InPd6Te in P4/mmm, +1% uniaxial strain along [110] | SevenNet-l3i5 (machine-learned potential) | strain energy: 0.484 meV atom⁻¹ | uniaxial stress (+ tensile, − compressive): 0.903 GPa
AlCr₅Ti₆ in Immm, no. 71 | GGA-PBEsol | formation energy: 0.00 eV atom⁻¹
C₄H₈N₁₀O₈ in P1̄, no. 2, -0.8% biaxial strain in the (010) plane | r²SCAN+rVV10 | calculated bandgap energy: 2.81 eV
IrCoNb₂ in Pmn2₁, no. 31, -3% biaxial strain in the (010) plane | PET-MAD-S 1.6 (machine-learned potential) (remark: doubtful: it relaxed to a cell whose proportions differ from the given one's by over 8%) | strain energy: 9.306 meV atom⁻¹ | mean in-plane stress (negative in compression): -3.849 GPa
Co₂Fe₇ in P3̄m1, no. 164, +1.5% biaxial strain in the (0001) plane, other dimensions held | GGA-PBEsol | net magnetization: 2.32 μ_B/atom
Mg₄KPAs₂ in P4/mmm, no. 123 | PET-OMAD-S (machine-learned potential) | volume: 24.1 Å^3/atom
Al₂Co₃Si in P4/mmm, no. 123, spins ferromagnetic | GGA-PBEsol | electronic DOS in a window of about ±0.4 eV centered on the Fermi energy: 0.524 states/eV per atom | spin polarization P close to the Fermi level: 11.17 % | largest single-site spin moment (m_max): 0.482 Bohr magnetons
rhombohedral potassium metaniobate in R3m, no. 160, -1.5% biaxial strain in the (11-20) plane | WC | strain energy: 5.132 meV atom⁻¹ | mean in-plane stress (negative in compression): -4.770 GPa
AgSrTeBr in P4/nmm, no. 129 | r²SCAN0 | calculated bandgap energy: 2.90 eV
AlFe₅V₄ in P4/mmm, no. 123 | PBEsol+DMFT | maximum dynamically screened moment of a d shell in the paramagnetic state: 0.755 Bohr magnetons | largest instantaneous d-shell magnetic moment: 1.871 Bohr magnetons | quasiparticle mass enhancement: 1.773
TiMnFePt in Pmmm | LDA | electronic DOS in a window of about ±0.2 eV centered on the Fermi energy: 1.015 states/eV per atom | mean magnitude of the group velocity on the Fermi surface: 2.574 10⁵ m/s | spin polarization P close to the Fermi level: -14.17 % | largest single-site spin moment (m_max): 2.642 Bohr magnetons
In3Ga3P2As4 in P3m1 | PET-OMAD-S (machine-learned potential) | formation energy: -0.24 eV atom⁻¹
C₁₀H₁₈ in P2₁/c, no. 14, at 0.5 GPa | r²SCAN+D3(BJ) | volume: 7.0 Å^3/atom [measured: C10H18 (P21/c) at ambient pressure: volume = 7.68 Å³/atom (100 K, diffraction)]
NiCoFe₃Mn in Pm, no. 6, on the lattice of MnFe3PdNi | LDA | electronic DOS in a window of about ±0.2 eV centered on the Fermi energy: 1.532 states/eV per atom | spin polarization P close to the Fermi level: -3.12 % | largest single-site spin moment (m_max): 2.480 Bohr magnetons
VZrTiTe₆ in Cm, no. 8 | HSE | calculated bandgap energy: 0.00 eV
HgCd₃SeS₃ in P1, no. 1 | Stillinger-Weber (force field) | modulus of rigidity (Hill average): 34.32 GPa | aggregate Young's modulus Y (VRH): 86.48 GPa | highest Γ-point phonon frequency of the simulation cell: 368.4 cm⁻¹ | energy relative to the ordered Amm2 structure: -1.148 meV atom⁻¹ | ν_H: 0.260 | longitudinal wave speed c_L in a polycrystal: 4.278 km/s
AlAuTe₂ in I4̄2d, no. 122 | r²SCAN | Debye temperature derived from elastic moduli: 190.5 K
ordered InTe₀.₅Se₀.₅ in Fmmm, no. 69, -2.25% biaxial strain in the (010) plane | HSE | calculated minimum direct energy gap: 0.158 eV | strain energy: 5.789 meV atom⁻¹ | mean in-plane stress (negative in compression): -1.373 GPa
Sn₃SiS₄Se₄ in P2/m, no. 10, +1.5% biaxial strain in the (100) plane, other dimensions held | HLE17 | calculated bandgap energy: 1.08 eV
ordered Rb₀.₅K₀.₅O₃ in C2/m, no. 12 | MACE-MPA-0 (machine-learned potential) (remark: doubtful: it relaxed to a cell whose proportions differ from the given one's by over 8%; without LO-TO splitting) | highest phonon wavenumber at q = 0 (without LO–TO splitting): 1259 cm⁻¹
AgTlSe in P4/nmm, no. 129 | rev-vdW-DF2 | calculated minimum direct energy gap: 0.651 eV
ZnMnF₄ in Pnc2, no. 30 | PBEsol+U (remark: not the ground state) | CBM effective mass: 0.46 m0
RuSrTeO₆ in P312, no. 149, -2.25% biaxial strain in the (0001) plane, other dimensions held | GGA-PBEsol | largest single-site spin moment (m_max): 1.214 Bohr magnetons | strain energy: 15.40 meV atom⁻¹ | mean in-plane stress (negative in compression): -8.142 GPa
Zn₂AgPt₃ in P4/mmm, no. 123 | GGA-PBEsol | elastic modulus C33: 224.6 GPa | elastic modulus C44: 85.58 GPa | ν_H: 0.354 | longitudinal wave speed c_L in a polycrystal: 4.251 km/s | polycrystalline transverse sound velocity: 2.018 km/s | Debye temperature derived from elastic moduli: 276.9 K